trigonal SnNiAuAg (P3m1, No. 156), at 2.5 GPa | r²SCAN-L | atomic volume: 18 Å³/atom
tetragonal Ti2Ca2As2OCl2 (I4/mmm, No. 139), +1.5% biaxial strain in the (001) plane | PBEsol | atomic volume: 19 Å³/atom
trigonal WAlInS6 (P-31c, No. 163) | PET-MAD-S 1.6 (machine-learned potential) | atomic volume: 20 Å³/atom
triclinic C6H8N10O10 (P-1, No. 2), +1% biaxial strain in the (001) plane | r²SCAN+D3(BJ) | atomic volume: 10 Å³/atom; vs expt.: unstrained C6H8N10O10 (P-1): volume = 10.11 Å³/atom (173 K, diffraction)
monoclinic CO2 (C2/c, No. 15), at 3 GPa | rVV10 | atomic volume: 12 Å³/atom; vs expt.: CO2 (Pa-3) at ambient pressure: volume = 14.82 Å³/atom (150 K, diffraction)
tetragonal CuMgRbTe2 (I-4m2, No. 119), +3% uniaxial strain along [110] | OFR2 | atomic volume: 29 Å³/atom
hexagonal MnMg6As2 (P-62m, No. 189), -1.5% uniaxial strain along [0001] | TPSS | atomic volume: 20 Å³/atom
Fe4CoAl2 (R-3m) | PBEsol | atomic volume: 11 Å³/atom
orthorhombic FeMn (Cmmm, No. 65), +2.4% biaxial strain in the (010) plane | PBEsol (remark: doubtful) | atomic volume: 11 Å³/atom
tetragonal Co2TiZr (P4/mmm, No. 123), P4/mmm order with 33% unlike pairs | PBEsol | atomic volume: 14 Å³/atom
cubic Ba4As2S (Fd-3m, No. 227) | PBEsol | atomic volume: 42 Å³/atom
rock-salt ScN | vdW-DF | atomic volume: 12 Å³/atom; vs expt.: volume = 10.94 Å³/atom (diffraction)
In4AlN4Sb (R3m) | PBEsol | atomic volume: 17 Å³/atom
hexagonal Na2Hg2GeSn (P-6m2, No. 187) | PBEsol | atomic volume: 23 Å³/atom
monoclinic In4CaAs2 (C2/m, No. 12) | PBEsol | atomic volume: 25 Å³/atom
tetragonal In5BP2As4 (P4mm, No. 99) | GFN1-xTB (tight binding) | atomic volume: 19 Å³/atom